We ran HSE06 on KSnAs in P63mc and found that its computed electronic band gap is 1.17 eV. Experimentally, KSnAs (P63mc) has an optical gap of 0.65 eV (from a Tauc plot for an indirect gap, at an unstated temperature, by diffuse reflectance).
When BDy₃O₉W in P6₃, no. 173 is calculated with HSE06 (remark: 4f levels left out), the computed electronic band gap is 4.88 eV.
When chalcopyrite zinc germanium arsenide is calculated with DD-r²SCANH with spin-orbit coupling, the computed electronic band gap is 0.82 eV. Experimentally, it has a band gap of 1.15 eV (chalcopyrite, at Γ).
When HN₃Ti₄ in Pm3̄m, no. 221 is calculated with r²SCAN, the computed electronic band gap is 0.00 eV.